In experiments on Rh2La (Fd-3m), the volume is 18.49 Å³/atom (diffraction). With r²SCAN, we obtain for cubic Laves phase Rh2La a volume of 18.7 Å^3/atom.
With r²SCAN+rVV10, we obtain for HgGa2GeAs4 (I-42m) a bulk elastic modulus of 69 GPa.
With r²SCAN, we obtain for hexagonal Ti3Si (P63/mmc) a square root of the Fermi-surface average of v_F² of 2.37 10⁵ m/s, a plasma frequency ω_p along a of 2.51 eV, a Drude plasma frequency for E ∥ b of 2.51 eV and an ω_p,c of 3.38 eV.
With Meep, on r²SCAN with the gap of G0W0@r²SCAN, we obtain for monoclinic CdMg2Se3 (Cc) (gap: G0W0, wavelength: 193, period: 100, width: 30, height: 150) an extinction ratio of the wire-grid polarizer at 193 nm of 41.4 dB and a TM transmittance of the wire grid at 193 nm of 18 %.